According to HSE06, O6Tc2Th (Pnma) has a computed lowest direct bandgap of 2.63 eV.
According to HSE06, pentahydrite (MgSO4·5H2O) has a computed lowest direct bandgap of 7.47 eV.
At the HSE06 level, NaO4RbRu (Pnna) shows a computed lowest direct bandgap of 2.33 eV.
According to r2SCAN+U, Fe3O6W (Ia-3) has a computed lowest direct bandgap of 0.96 eV.
According to HSE06, ScSe2 (C2/m) has a computed lowest direct bandgap of 1.69 eV.
At the HSE06 level, Hf3O8Pb (P-42m) shows a computed lowest direct bandgap of 3.37 eV and a computed band gap with SOC of 3.39 eV.
At the HSE06 level, AlGaO3 (R32) shows a computed lowest direct bandgap of 6.18 eV. Experimentally, AlGaO3 (alloy, R-3c) has a band gap of 6.45 eV (film, XPS energy-loss onset).
According to HSE06, O6Tl2U (P321) has a computed lowest direct bandgap of 2.74 eV.